DFT results

With LAK, we obtain for a 2D sheet of molybdenum(IV) sulfide a conduction band minimum below the vacuum level of 4.41 eV. Calculations on the (010) facet of monoclinic SnGeSi4 [Cm] (H-terminated 6.0 Å slab) with WC yield a conduction band minimum below the vacuum level of 3.34 eV. With HSE06@PBE, we obtain for the (110) surface of HfZrO4 [I41/a] (7.1 Å film) a conduction band minimum below the vacuum level of 1.42 eV. With SCAN, we obtain for a 2D sheet of alpha-germanium monoselenide (2-layer) a conduction band minimum below the vacuum level of 3.57 eV. Measurements on GeSe (Pnma) find an electron affinity of 4.27 eV (ionisation energy less the band gap). With GGA-PBEsol, we obtain for the (010) facet of monoclinic lanthanum yttriate [C2/m] (3.8 Å thick) a conduction band minimum below the vacuum level of 1.46 eV. Calculations on the (11-20) facet of 2H-aluminium phosphide (5.8 Å thick) with HSE06@PBE yield a conduction band minimum below the vacuum level of 4.23 eV. With PBE+D3(BJ), we obtain for a sheet of BiSbSeTe2 [R3m] (2 layers) (remark: doubtful) a conduction band minimum below the vacuum level of 4.41 eV. With PBE+D4, we obtain for the (11-20) surface of Ga3AlAs3Sb [P3m1] (6.2 Å film) a conduction band minimum below the vacuum level of 4.37 eV.